First-principles data

With r2SCAN, we obtain for stolzite (O₄PbW) an incompressibility of 76 GPa. Measurements on it find a bulk modulus of 64 GPa (single crystal, high-pressure single-crystal X-ray diffraction). With r2SCAN+rVV10, we obtain for Ag3VTe4 in Pmn21 a mh* along b of 0.35 m_0, a mh* (∥ a) of 0.39 m_0 and an effective mass of holes in the c direction of 0.89 m_0. With r2SCAN+rVV10, we obtain for Bi₁₂CaPt₄ in Im3̄ a modulus of rigidity of 17.9 GPa, a modulus of elasticity of 49.9 GPa, a Poisson ratio (ν) of 0.39, a calculated density of 11.3 g/cm³, a bulk modulus of 76.3 GPa and a universal anisotropy index A^U of 1.1. With r2SCAN, we obtain for C₂NO₂Sc₆ in C2/m a number of 2p electrons per nitrogen atom in filled states of 4.2 and a N 2p-band center vs. EF (occupied states) of -4.02 eV. Calculations on La₄Mn₃O₁₂Ti in P1̄ with HSE06 yield a theoretical minimum direct band gap of 1.71 eV. Calculations on ClO₂PbPr in P2₁/m with r2SCAN shifted to the HSE06 gap yield an index of refraction at 589 nm approximately perpendicular to the bc-plane of 2.01, a principal index of refraction at λ = 589 nm with vibration direction 3° from c of 2.07 and a b-axis refractive index at 589 nm of 2.08. With r2SCAN+U+rVV10, we obtain for Cl₈NaTlV₂ in R3̄ an energy above the convex hull of 94 meV per atom, a calculated density of 3.19 g/cm³ and a spin-orbit-corrected formation energy per atom of -1.444 eV per atom. Calculations on Cs₂S₃Ti in Cmcm with r2SCAN+rVV10 yield an energy separation between the two highest valence bands of 0.00 eV.